Calculations on Nb2Mo3 (R-3m) with r2SCAN meta-GGA yield an atomic volume of 16.5 Å^3/atom. With r2SCAN meta-GGA, we obtain for δ-AuSn (P63/mmc, hexagonal) a D(E) averaged from about 0.2 eV below to about 0.2 eV above E_F of 0.314 states/eV per atom, a ⟨v_F⟩ of 12.02 10⁵ m/s, a direction-averaged Drude plasma frequency of 7.487 eV, a free-carrier plasma energy in the ab plane of 7.698 eV, an unscreened plasma frequency along c of 7.044 eV and an orientation-averaged ρλ product of 10.96 10⁻¹⁶ Ω m². Calculations on Be2 Ca1 P2 (P-3m1, trigonal) (fixed CaBe2As2 cell) with DFT (PBEsol) yield an effective mass of electrons of 0.42 m_e. Calculations on Br2 Pb1 (Fm-3m, cubic) with DFT (PBEsol) yield a density of 6.340 g/cm^3, an average nearest-neighbor distance of 3.149 Å, a cell length a of 7.272 Å and an average Br-site bond length (4 nearest neighbors) of 3.149 Å. Measurements on Br2 Pb1 (Pnma) find a density of 6.66 g/cm³ (298 K). Calculations on O3-NaScO2 (R-3m, rhombohedral) ((0001)-plane biaxial strain: +2%) with DFT (PBEsol) yield a (0001) out-of-plane strain of -0.917 %. With PW91, we obtain for TiCu (P4/nmm) (on the lattice of TiAu) a D(E) averaged from about 0.2 eV below to about 0.2 eV above E_F of 0.693 states/eV per atom and a ⟨v_F⟩ of 3.203 10⁵ m/s. With PET-OMAD-S (machine-learned potential), we obtain for Cl3 H1 Na4 (Pm-3m, cubic) a bulk elastic modulus of 26 GPa. With DFT (PBEsol), we obtain for B20 PtAl a cell length a of 4.868 Å, a density of 12.78 g/cm^3, an average nearest-neighbor distance of 2.596 Å, a shortest bond length from Pt to its first coordination sphere of 2.596 Å and a longest center-to-vertex distance in the Pt coordination polyhedron of 2.613 Å. Experiment gives PtAl (P213) a = 4.866 Å (FeSi type) and a density of 12.8 g/cm³ (X-ray). Calculations on wurtzite CdS ((0001)-plane biaxial strain: +1.5%) with DFT (PBEsol) yield a lowest optical-branch frequency at the BZ center (negative for an imaginary mode) of 44.54 1/cm, a direction-averaged lattice contribution to the thermal conductivity at 300 K of 14.58 W/mK, a lattice contribution to the thermal conductivity normal to the c axis at 300 K of 14.70 W/mK, a c-axis κ_lat at 300 K of 14.32 W/mK and a mean κ_lat of the monoisotopic crystal at T = 300 K of 15.30 W/mK. Experiment gives unstrained CdS (P63mc) a thermal conductivity of 20 W/(m K) (along c, 300 K). Experiment gives unstrained CdS (greenockite, P63mc) a thermal conductivity of 14 W/(m K) (in the basal plane). Experiment gives unstrained CdS (hexagonal, P63mc) a thermal conductivity of 15.9 W/(m K) (single crystal, 298 K). Calculations on Ba3 Pb1 Se4 (Pm-3m, cubic) with PET-OMAD-S (machine-learned potential) yield a ΔE_f of -1.64 eV per atom. With DFT (PBEsol), we obtain for Te1 Zn1 (F-43m, cubic) (pressure: 4.5 GPa) (remark: doubtful) an isotropically averaged linear thermal expansion coefficient (TEC) at 300 K of 3.615 ppm/°C and a Grüneisen constant γ at 300 K of 0.502. In experiments on Te1 Zn1 (F-43m) at ambient pressure, the linear thermal expansion coefficient is 8.2 10⁻⁶/K (300 K). In experiments on Te1 Zn1 (zincblende, F-43m) at ambient pressure, the Grüneisen parameter is 0.07 (low-temperature limit, from thermal expansion). Calculations on Janus SnSSe (P3m1, trigonal) ((0001)-plane biaxial strain: +2%) with PBE+D3(BJ) yield a computed smallest direct gap of 0.718 eV. With PBE+D4, we obtain for Ba2 Be1 N2 (I4/mmm, tetragonal) a directionally averaged hole effective mass (harmonic mean) of 0.873 m_e. Calculations on Ca1 Zn5 (P6/mmm, hexagonal) with DFT (PBEsol) (remark: doubtful) yield an average nearest-neighbor distance of 2.656 Å. Calculations on rock-salt NbC with DFT (PBEsol) (remark: doubtful) yield a λ_e-ph of 0.803. As measured, it has an electron–phonon coupling constant of 0.6 (rock salt, powder, by McMillan's formula, specific heat and Tc with McMillan formula). With DFT-LDA, we obtain for Cu1 Rh1 Ti2 (P4/mmm, tetragonal) (fixed RhCuAl2 cell) (remark: doubtful) a ⟨v_F⟩ of 2.508 10⁵ m/s. With DFT (PBEsol), we obtain for Ag1 Al1 S2 (P3m1, trigonal) a bulk elastic modulus of 88 GPa. Calculations on C40 CrSi2 with DFT-LDA (remark: doubtful: it includes the strain energy of another functional's geometry) yield a ΔE_f of -0.45 eV per atom. When it is measured, the formation enthalpy is -0.2674 eV/atom (298.15 K). Calculations on C1 Ge1 (R-3m, rhombohedral) (uniaxial [1-100] strain of +3%, laterally clamped) with DFT-LDA yield an effective mass of electrons of 0.29 m_e. Calculations on TiCuAl (I4mm) with r2SCAN meta-GGA yield a D(E) averaged from about 0.2 eV below to about 0.2 eV above E_F of 0.655 states/eV per atom and a ⟨v_F⟩ of 3.266 10⁵ m/s. Calculations on Al2 In1 N4 Sc1 (P4mm, tetragonal) with DFT (PBEsol) (remark: doubtful) yield a static k value of 123.0. Calculations on rock-salt SrSe (Fm-3m) (+0.75% uniaxial strain along [001]) with DFT (PBEsol) (remark: doubtful) yield an effective mass of electrons of 0.37 m_e. Calculations on Ge1 Nb1 Ta1 (P3m1, trigonal) with r2SCAN meta-GGA yield a D(E) averaged from about 0.2 eV below to about 0.2 eV above E_F of 0.439 states/eV per atom, a ⟨v_F⟩ of 4.675 10⁵ m/s, an arithmetic mean of the Voigt and Reuss shear moduli of 36.28 GPa, a modulus of elasticity (Hill average) of 101.3 GPa, an elastic stiffness constant C11 of 200.7 GPa and an elastic stiffness constant C12 of 124.5 GPa. With DFT (PBE), we obtain for Ag1 Cu2 Ir1 (P4/mmm, tetragonal) (remark: doubtful: it includes the strain energy of another functional's geometry) a ΔE_f of 0.19 eV per atom. Calculations on zinc-blende ZnO with PET-OMAD-S (machine-learned potential) yield an arithmetic mean of the Voigt and Reuss shear moduli of 38.53 GPa, a modulus of elasticity (Hill average) of 106.1 GPa, an energy difference ΔE with respect to the wurtzite phase of 5.52 meV atom⁻¹, a ν (Hill average) of 0.376, a longitudinal sound velocity v_l (polycrystalline) of 5.824 km/s and a polycrystalline transverse sound velocity of 2.593 km/s. Experimentally, ZnO (P63mc) has a longitudinal speed of sound of 6.33 km/s and a transverse speed of sound of 2.73 km/s (303 K). Experimentally, ZnO (hexagonal, P63mc) has a shear modulus of 45 GPa (293 K, polycrystal average from single-crystal data). Experimentally, ZnO (wurtzite, P63mc) has a Young's modulus of 124 GPa and a Poisson's ratio of 0.35 (single crystal, average computed from measured stiffnesses). With PBE+D3, we obtain for α-B6O an effective mass of electrons of 0.34 m_e. With DFT-LDA, we obtain for Cu1 Ir1 (P4/mmm, tetragonal) an elastic stiffness constant C13 of 252.3 GPa, an elastic stiffness constant C33 of 269.3 GPa, an elastic stiffness constant C44 of 134.1 GPa, a ν (Hill average) of 0.367, a longitudinal sound velocity v_l (polycrystalline) of 4.746 km/s and a polycrystalline transverse sound velocity of 2.175 km/s. With DFT (PBE), we obtain for Li2 O1 (Fm-3m, cubic) ([001], [110] shear strain component = +0.75%) a ΔE vs. the undeformed cell of 0.084 meV atom⁻¹ and a shear stress τ of 0.423 GPa. With r2SCAN meta-GGA, we obtain for Ti2CAs (R-3m) a bulk elastic modulus of 177 GPa. Calculations on As2 Ga3 N1 (I-4m2, tetragonal) with DFT (PBEsol) yield a cell length a of 3.751 Å, a c of 15.64 Å, a density of 5.630 g/cm^3 and an average nearest-neighbor distance of 2.243 Å. With GW (G0W0 from LDA), we obtain for F1 K1 (Fm-3m, cubic) (under biaxial strain of +2% in the (001) plane, other dimensions fixed) a computed E_g of 9.96 eV. As measured, unstrained F1 K1 (NaCl structure, Fm-3m) has a band gap of 11.0 eV (approximate value). With DFT (PBEsol), we obtain for Ga2 Li1 Pt1 (Fm-3m, cubic) a cell length a of 6.087 Å, a density of 10.06 g/cm^3 and an average nearest-neighbor distance of 2.636 Å. As measured, it has a = 6.055 Å (diffraction).